Simulation summary

Q: What does PBE give for Ni5Pd3 [I4/mmm] (-0.5% biaxial strain in the (001) plane)?
A: The net magnetization is 0.6 μB/atom.

Task: estimate the r2SCAN result for ordered W<sub>0.5</sub>Mo<sub>0.5</sub>VO<sub>5</sub> [P-4].
Answer: net magnetization 0.1 μB/atom

Q: What does LAK give for MnFeNi2 [Pmmm]?
A: The net magnetization is 0.0 μB/atom.

Q: What does r2SCAN give for Ta<sub>2</sub>MnRbO<sub>7</sub> [Pmc2<sub>1</sub>]?
A: The net magnetization is 0.4 μB/atom.

Q: What does LDA give for Cr<sub>2</sub>Te<sub>3</sub> (dichromium tritelluride) [P-31c]?
A: The net magnetization is 1.2 μB/atom.
In the lab, it shows a net moment of 0.8 μB/atom (from magnetisation measurements).

Task: estimate the LAK result for Zn<sub>3</sub>Mn [P4/mmm].
Answer: net magnetization 0.0 μB/atom

Q: What does LDA give for FeCo<sub>3</sub> [Pm-3m] (remark: not the ground state)?
A: The net magnetization is 0.6 μB/atom.

Task: estimate the PBEsol result for Heusler Ni<sub>2</sub>MnGe [Fm-3m] (uniaxial [001] strain of +1.5%).
Answer: net magnetization 1.0 μB/atom

Task: estimate the HSE06@PBE result for Re<sub>2</sub>Se<sub>4</sub>Cl<sub>5</sub> [P1].
Answer: net magnetization 0.1 μB/atom

Q: What does PBE give for alpha-cobalt metal?
A: The net magnetization is 1.6 μB/atom.
When it is measured, the saturation moment per atom is 1.72 μB (from saturation magnetisation).

Q: What does PBE give for Fe<sub>3</sub>Pt [P4/mmm]?
A: The net magnetization is 2.1 μB/atom.
When Fe3Pt (Cu3Au type, Pm-3m) is measured, the saturation moment per atom is 2.24 μB (0 K, ordered state).

Task: estimate the LDA result for CdCuO2 [P3m1] (+1.6% uniaxial strain along [0001]).
Answer: net magnetization 0.0 μB/atom